Simulation summary

rhombohedral Bi2O4Sr (R-3m, No. 166), substitutional Pb impurity at the Bi site, 1 out of 8 by revPBE0 -> calculated largest Eg near the Fermi energy 1.790 eV, calculated E_gap (HOMO-LUMO) 1.572 eV, total magnetization of the cell 1 μ_B, maximum site-projected spin moment 0.160 μ_B
tetragonal LaRh4Sc5 (P4/mmm, No. 123) by PET-OMat-S (machine-learned potential) -> formation energy -0.8 eV/atom
ZnIn2 (Fm-3m), Ge substituting for In, 1 in 16 by HSE06 hybrid DFT (remark: doubtful) -> N(E) within ~0.4 eV of EF 0.278 states/eV per atom
(1 1 0) tetragonal Al4GaN5 surface (I4/m, No. 87), 13.7 Å slab by r2SCAN meta-GGA -> electron affinity (EA) 2.4 eV
CoCu2Ni3, (0001)-oriented film, thickness ≈ 12 Å, Pt substituted for the outermost Ni by r2SCAN meta-GGA -> N(E) within ~0.2 eV of EF 0.706 states/eV per atom, maximum site-projected spin moment 2.007 μ_B
monoclinic NiSi4Zr4 (C2/m, No. 12), neutral Zr vacancy defect (next to 3 Ni, 6 Si and 5 Zr), 27-site supercell by r2SCAN+SOC (remark: doubtful: the average over energy may be far from the value at the Fermi level itself, and can even change the other way) -> N(E) within ~0.4 eV of EF 0.452 states/eV per atom
orthorhombic CdSe4Zn3 (Amm2, No. 38) by GGA-PBEsol -> calculated largest Eg near the Fermi energy 0.868 eV, calculated E_gap (HOMO-LUMO) 0.868 eV [observed: CdSe4Zn3 (alloy, F-43m): band gap 2.46 eV (film, 15 K, photoluminescence)]
rhombohedral AlInSe3 (R3m, No. 160), two-dimensional structure, 1 monolayer by HSEsol -> calculated smallest valence-to-conduction band gap at the same k-point 1.637 eV, hole effective mass mh* harmonically averaged over directions 0.571 m_e
Sr3Ca3Ga4P8 (C2) by r2SCAN+D3(BJ) (remark: doubtful: it includes the strain energy of another functional's geometry) -> formation energy -1.1 eV/atom
ZrSn3S8 (P3m1) by rVV10 -> bulk modulus 37 GPa
hexagonal C2SSc4Se (P-6m2, No. 187), substitutional P impurity at the C site, 1 out of 8 by r2SCAN+SOC (remark: doubtful: it includes the strain energy of another functional's geometry) -> energy of substitution -1.2 eV
RhSn4 (Ccce), (010) surface, 11.5 Å film by HSE06 hybrid DFT -> calculated E_gap 0.0 eV
tetragonal CrO6Sr2Ta (I4/m, No. 87), substitutional In impurity at the Sr site, 1 out of 8 by r2SCAN meta-GGA (remark: not the ground state) -> a 5.552 angstrom, length of lattice vector c 7.917 angstrom, average nearest-neighbor distance at the 12-coordinate dopant site 2.796 angstrom, change in cell volume per atom -0.357 %
trigonal S2Se2SnTi (P3m1, No. 156), substitutional P impurity at the Se site (site 3 of 4), 1 out of 16 by rVV10 (remark: doubtful: the moment doesn't fit the electron count, so bands are partly filled on this k-mesh) -> total magnetization of the cell 0.778 μ_B, maximum site-projected spin moment 0.134 μ_B
CsInF3 (R-3), Cl substituting for F, 1 in 18 by r2SCAN meta-GGA -> calculated largest Eg near the Fermi energy 3.485 eV, calculated E_gap (HOMO-LUMO) 3.485 eV
cubic NiTa3 (Pm-3n, No. 223) by RPA@r2SCAN -> formation energy 0.0 eV/atom